Simulation summary

We ran PET-MAD-S 1.6+D3(BJ) (machine-learned potential) on Mg6ZnO7 in R-3m (+2.4% biaxial strain in the (0001) plane) and found that its elastic strain energy is 12.85 meV atom⁻¹ and its mean biaxial stress (tension positive) is 8.896 GPa.
We ran PET-OMAD-S (machine-learned potential) on Al3NPAs in Imm2 and found that its V/N is 17.1 Å³/atom.
We ran GGA-PBE on chalcopyrite ZnSnP2 in I-42d and found that its V/N is 23.2 Å³/atom.
When W3NbS4Te4 in P3m1 is calculated with r²SCAN+D3(BJ), the lattice parameter along the a axis is 3.383 Å, the c-axis length is 26.22 Å, the D_calc is 8.200 g cm⁻³, the mean nearest-neighbour distance is 2.536 Å, the d_min(W–first shell) is 2.434 Å and the maximum distance from W to its first-shell neighbors is 2.716 Å.
We ran GFN1-xTB (tight binding) on B2NAs in Amm2 (remark: doubtful: it relaxed to a cell whose proportions differ from the given one's by over 8%) and found that its V/N is 11.6 Å³/atom.
When IrCo7Si4 in Pmm2 is calculated with GGA-PBEsol, the near-Fermi-level density of states (DOS, window half-width ≈ 0.4 eV) is 0.976 states/eV per atom, the spin polarisation of the electronic states near the Fermi level is -4.65 % and the maximum local spin moment is 0.223 μ_B.
When B2 IrAl in Pm-3m (at 8 GPa) is calculated with r²SCAN, the V/N is 13.0 Å³/atom.
We ran GGA-PBE on Cs4BiNbI12 in R-3m (remark: without LO-TO splitting) and found that its ω_max(Γ) is 188 cm-1.
We ran PET-OMat-S+D3(BJ) (machine-learned potential) on Ti3GeO8 in Cm (-3% biaxial strain in the (100) plane) and found that its V/N is 11.2 Å³/atom.
When unstrained Li2ZrF6 (P-31m) is measured, the volume is 11.12 Å³/atom (diffraction). We ran SCAN on trigonal Li2ZrF6 (+1% biaxial strain in the (0001) plane) and found that its V/N is 11.0 Å³/atom.
When BaCaTi2O6 in P4/mmm (+5.4% shear strain between [110] and [001]) is calculated with r²SCAN+D3(BJ)-ATM, the elastic strain energy is 11.10 meV atom⁻¹ and the shearing stress is 5.629 GPa.
When Pb2ZrSnO6 in Fm-3m is calculated with HSE, the calculated min. direct gap is 3.671 eV.
Measurements on CaCoSi2O6 (C2/c) find an ordered moment of 3.3 μB (for Co, give or take 0.15, by neutron diffraction, on a powder). We ran GGA-PBEsol on CaCoSi2O6 in C2/c (+2% uniaxial strain along [010]) and found that its maximum local spin moment is 2.607 μ_B, its elastic strain energy is 1.483 meV atom⁻¹ and its tension-positive uniaxial stress is 2.405 GPa.
When SnSiGe2 in Pmm2 (-1% biaxial strain in the (010) plane) is calculated with r²SCAN, the lattice parameter along the a axis is 4.083 Å, the length of lattice vector b is 4.159 Å, the c-axis length is 17.36 Å, the D_calc is 4.935 g cm⁻³, the mean nearest-neighbour distance is 2.489 Å and the d_min(Sn–first shell) is 2.557 Å.
We ran rev-vdW-DF2 on PdBrCl in Cc (-2% uniaxial strain along [100]) and found that its mh* (harmonic average over directions) is 1.720 m₀, its elastic strain energy is 1.067 meV atom⁻¹ and its tension-positive uniaxial stress is -0.581 GPa.
When BiVTe4 in C2/m is calculated with GGA-PBE (remark: doubtful: it includes the strain energy of another functional's geometry), the formation energy from the elements is -0.09 eV per atom.